Simulation summary

Crystal & Space group & Case & Functional & Result & experiment \\
\hline
La2TiFeO6 & R-3 & +2% biaxial strain in the (0001) plane & PBEsol & computed band gap 0.0 eV & - \\
Mo$_2$S$_7$SeW$_2$ & Pm & - & MACE-MPA-0+D3(BJ) (machine-learned potential) & formation enthalpy -0.9 eV/atom & - \\
rock-salt lead monoselenide & - & uniaxial strain ∥ [110]: -0.8% & PET-MAD-S 1.6 (machine-learned potential) & atomic volume 30 Å³ per atom & unstrained PbSe (Fm-3m): volume 28.67 Å³/atom (298 K, diffraction) \\
IrLaSi$_3$ & I4mm & (110) biaxial strain, ε = -1.5% & r2SCAN & atomic volume 18 Å³ per atom & unstrained IrLaSi3 (I4mm): volume 18.04 Å³/atom (diffraction) \\